HSE06 run on KBaGaO3 (C2/m, monoclinic) finished: ω_max(Γ) of the simulation cell = 725.5 cm-1
r2SCAN run on ordered GeSe0.5S0.25Te0.25 (Cmmm, orthorhombic) finished: lowest zone-center optical phonon frequency (negative if imaginary) = -132.2 cm-1
rVV10 run on ZrSnSSe3 (P3m1), at 1.5 GPa finished: volume = 24.9 Å^3/atom
r2SCAN run on AlB2-type calcium disilicide (P6/mmm, hexagonal), external pressure of 2.5 GPa finished: lowest zone-center optical phonon frequency (negative if imaginary) = -32.64 cm-1
PBEsol run on NiIr2 (P-3m1, trigonal), fixed RuIr2 cell finished: density of states within about 0.2 eV of the Fermi energy = 1.393 states/eV per atom, mean Fermi velocity ⟨vF⟩ = 3.682 10⁵ m/s, spin polarisation in the vicinity of the Fermi level = -18.94 %, highest spin moment of any atom = 0.372 μB, direction-averaged Drude plasma frequency = 7.307 eV, Drude ħω_p (ab-plane component) = 7.532 eV
LDA run on Ga3AlNSb3 (Pmm2, orthorhombic) finished: calculated energy band gap = 0.00 eV
N12 run on Pb5Sn3 (R3m) finished: volume = 40.1 Å^3/atom
PBEsol run on ordered LaCN2I0.5Br0.5 (Pm, monoclinic) finished: shear sound speed (polycrystalline) = 2.590 km s⁻¹, Debye temperature ΘD from the average sound velocity = 333.1 K
HSE06 run on Na2YKI5Br (P1, triclinic) finished: formation energy = -1.67 eV atom⁻¹
PBEsol run on Au2TiF6 (P-31m, trigonal) (remark: doubtful: the cell is unstable against strain in DFT) finished: elastic stiffness constant C11 = 65.26 GPa, elastic stiffness constant C12 = 58.57 GPa, elastic stiffness constant C13 = 72.89 GPa, elastic stiffness constant C33 = 180.9 GPa, elastic stiffness constant C44 = -36.21 GPa
HSE06 run on MoRu3Al2 (Cmmm, orthorhombic) finished: calculated energy band gap = 0.00 eV
HISS run on Gd3ScO (Pm-3m, cubic), external pressure of 6 GPa (remark: not the ground state) finished: volume = 23.0 Å^3/atom
PET-MAD-S 1.6 (machine-learned potential) run on In2Al3As2Sb3 (Imm2) finished: lowest zone-center optical phonon frequency (negative if imaginary) = 38.37 cm-1
r2SCAN+rVV10 run on Ti3Se5Te (P3m1, trigonal) finished: volume = 22.9 Å^3/atom
PBEsol run on AuNiSb2 (P-3m1, trigonal) finished: formation energy = -0.18 eV atom⁻¹
MACE-MPA-0 (machine-learned potential) run on Ag2CrInO4 (C2/m, monoclinic) (remark: not the ground state) finished: volume = 14.0 Å^3/atom
PET-OMAD-S (machine-learned potential) run on Pb3CdSe2Te2 (R-3m, rhombohedral) (remark: without LO-TO splitting) finished: top zone-centre optical mode = 143 cm-1
PBEsol run on Ti2PdIn (P4/mmm, tetragonal) finished: formation energy = -0.38 eV atom⁻¹
PBEsol run on Ag2CdGeSe4 (I-4, tetragonal) finished: elastic stiffness constant C44 = 19.77 GPa, polycrystalline Poisson's ratio ν (Hill average) = 0.379, aggregate compressional wave velocity VP = 3.614 km s⁻¹, shear sound speed (polycrystalline) = 1.593 km s⁻¹, Debye temperature ΘD from the average sound velocity = 181.4 K
MS0 run on Hf2AuNi (Amm2, orthorhombic) (remark: doubtful: it includes the strain energy of another functional's geometry) finished: formation energy = -0.54 eV atom⁻¹
r2SCAN run on Zr6C2N (P-31m, trigonal) finished: formation energy = -0.95 eV atom⁻¹
SOGGA11-X run on α-quartz SiO2 (P3221), +1.5% uniaxial strain along [0001], other dimensions held finished: calculated energy band gap = 9.56 eV [observed: unstrained SiO2 (quartz, P3121): band gap 9.0 eV (approximate)]
r2SCAN-L run on RuSn2 (I4/mcm) finished: volume = 19.9 Å^3/atom [observed: volume 19.37 Å³/atom (diffraction)]
r2SCAN+D3(BJ) run on V3S2 (I4/mmm, tetragonal) (remark: without LO-TO splitting) finished: top zone-centre optical mode = 416 cm-1